First-principles data

| Crystal | Space group | System | experiment | Method | Remark | Result |
|---|---|---|---|---|---|---|
| K2ScInO4 | P2/m, monoclinic | in the K2TlInO4 lattice | - | DD-RSH-CAM+SOC | - | calculated smallest direct gap 5.710 eV |
| thallium hexafluorophosphate | R-3m, rhombohedral | ε_biax = +1.6% in the (0001) plane, all other strains zero | - | DD-r²SCANH | - | calculated band gap 9.8 eV |
| Cd5Sn3Se8 | R-3m, rhombohedral | - | - | r2SCAN | - | lowest optical phonon at the zone centre (negative if imaginary) 43.24 cm⁻¹ |
| SrAu2In5 | C2/m, monoclinic | - | - | PBEsol | - | calculated band gap 0.0 eV |
| CdMg5S5Se | P3m1 | - | - | optB86b-vdW | - | calculated band gap 2.2 eV |
| Zn4SeTe3 | R-3m | - | - | HSE06 | - | calculated band gap 0.0 eV |
| CaSeO4 | I41/a | - | density 3.93 g/cm³ (tetragonal), a = 5.054, c = 11.678 Å (single crystal, single-crystal X-ray diffraction) | r2SCAN | - | density 4.068 g/cm³; mean distance to the nearest neighbour 1.788 Å; lattice constant a 5.069 Å; lattice constant c 11.63 Å; mean distance from Se to its 4 nearest neighbours 1.656 Å |
| hexagonal close-packed magnesium | - | -2.4% [11-20] uniaxial strain | unstrained Mg (P63/mmc): volume 23.24 Å³/atom (diffraction) | r²SCAN+D3(BJ) | - | volume 22 Å³/atom |
| SrAuZn2Sn | I4mm, tetragonal | - | - | r2SCAN | - | density of states within about 0.2 eV of the Fermi level 0.334 states/eV per atom |
| Zr2PtAl3 | P3m1 | - | - | BLYP | - | density of states within about 0.2 eV of the Fermi level 0.888 states/eV per atom |
| BaAl2As2 | R-3m, rhombohedral | - | - | PBEsol | - | density of states within about 0.2 eV of the Fermi level 0.100 states/eV per atom |
| rubidium hexafluorotantalate | Fm-3m, cubic | +2% [111] uniaxial strain | - | vdW-DF-C09 | - | volume 24 Å³/atom |
| AgCuCdSiS4 | I-4, tetragonal | - | - | HSE06 | - | calculated smallest direct gap 2.122 eV |
| LaAl2Si2 | P-3m1 | +2% biaxial strain in the (0001) plane | - | PBEsol | - | calculated band gap 0.0 eV |
| HfTi3Pd2 | P4mm, tetragonal | - | - | r²SCAN+SOC | - | volume 17 Å³/atom |
| AlLaZnIn2 | I-4m2, tetragonal | - | - | PBEsol | - | formation energy -0.3 eV/atom |
| Al2TeS | R3m | - | - | LDA | without LO-TO splitting | highest zone-center phonon 338 cm-1 |
| LiAgB2Te4 | I-4, tetragonal | - | - | MACE-MPA-0 (machine-learned potential) | doubtful: it relaxed to a cell whose proportions differ from the given one's by over 8% | lowest optical phonon at the zone centre (negative if imaginary) 33.00 cm⁻¹ |
| La3RuZn2 | P4/mmm, tetragonal | (001)-plane biaxial strain: -0.8% | - | OFR2 | - | density of states within about 0.2 eV of the Fermi level 1.033 states/eV per atom; energy relative to the unstrained cell 1.010 meV/atom; mean in-plane stress, positive in tension -0.538 GPa |
| RhPt5 | C2/m, monoclinic | - | - | r2SCAN | - | lowest optical phonon at the zone centre (negative if imaginary) 65.81 cm⁻¹ |
| Ti3WC3N | R3m, rhombohedral | - | - | r2SCAN | - | volume 10 Å³/atom |
| KMgCuSe2 | P2/c, monoclinic | at a pressure of 4 GPa | - | PBEsol | doubtful: two programs disagree under PBEsol | lowest optical phonon at the zone centre (negative if imaginary) -53.37 cm⁻¹ |
| Zn5S4Se | R3m | - | - | r2SCAN | without LO-TO splitting | highest zone-center phonon 338 cm-1 |
| Mn2FeCo | Pmm2, orthorhombic | at a pressure of 4 GPa | - | r2SCAN | - | lattice constant a 2.431 Å; lattice constant b 3.867 Å; lattice constant c 4.245 Å; density 9.351 g/cm³; mean distance to the nearest neighbour 2.386 Å; mean distance from the Co site to its 12 nearest neighbours 2.414 Å |